{"formula": "Cs2RbCo2F9", "sg": "#194", "xc": "PBE+U", "maximum spin magnetic moment on a single atom [μB]": 3.230}
{"formula": "SrEuAl8", "sg": "#65", "xc": "r2SCAN+D3(BJ)", "maximum spin magnetic moment on a single atom [μB]": 6.519}
{"formula": "Zr11VO24", "sg": "Pmm2", "xc": "HSEsol", "maximum spin magnetic moment on a single atom [μB]": 0.778}
{"formula": "CoGaO3", "sg": "#63", "xc": "r²SCAN", "maximum spin magnetic moment on a single atom [μB]": 2.700}
{"formula": "LTO La2NiO4", "experiment": "ordered moment 1.7 μB (for Ni, roughly, by neutron diffraction)", "xc": "r²SCAN", "maximum spin magnetic moment on a single atom [μB]": 1.560}
{"formula": "Fe3GaO6", "sg": "R3", "case": "+0.5% biaxial strain in the (0001) plane", "xc": "PBE", "maximum spin magnetic moment on a single atom [μB]": 3.790, "energy relative to the unstrained structure [meV/atom]": 0.443, "average of the two in-plane principal stresses (tension taken as positive) [GPa]": 1.670}
{"formula": "RbAg2FeO3", "sg": "Pnma", "xc": "PBE+U", "maximum spin magnetic moment on a single atom [μB]": 4.130}
{"formula": "Li4Co3OF8", "sg": "Cm", "xc": "PBEsol", "maximum spin magnetic moment on a single atom [μB]": 2.538}
{"formula": "GeCr2O4", "sg": "#24", "xc": "PBE+U", "maximum spin magnetic moment on a single atom [μB]": 3.730}
{"formula": "LiCdFeF6", "sg": "#163", "xc": "r²SCAN", "maximum spin magnetic moment on a single atom [μB]": 4.290}
{"formula": "Ti3NbSe8", "sg": "#221", "case": "pressure: 4.5 GPa", "xc": "PBE", "maximum spin magnetic moment on a single atom [μB]": 0.351}
{"formula": "CdVO3", "sg": "#65", "xc": "revTPSS", "maximum spin magnetic moment on a single atom [μB]": 1.020}
{"formula": "SmAsO4", "sg": "#88", "xc": "r²SCAN", "maximum spin magnetic moment on a single atom [μB]": 4.843}
{"formula": "MnNbCl6", "sg": "#162", "xc": "rev-vdW-DF2", "maximum spin magnetic moment on a single atom [μB]": 4.122}
{"formula": "hematite (Fe2O3)", "case": "alternating spin-up and spin-down (10-10) planes", "experiment": "Fe2O3 (α, corundum, R-3c): ordered moment 5 μB (for Fe)", "xc": "r²SCAN", "maximum spin magnetic moment on a single atom [μB]": 3.969, "energy relative to the ferromagnetically initialized state [meV per Fe atom]": -290.8}
{"formula": "CsInVF5", "sg": "#74", "xc": "r²SCAN", "maximum spin magnetic moment on a single atom [μB]": 1.860}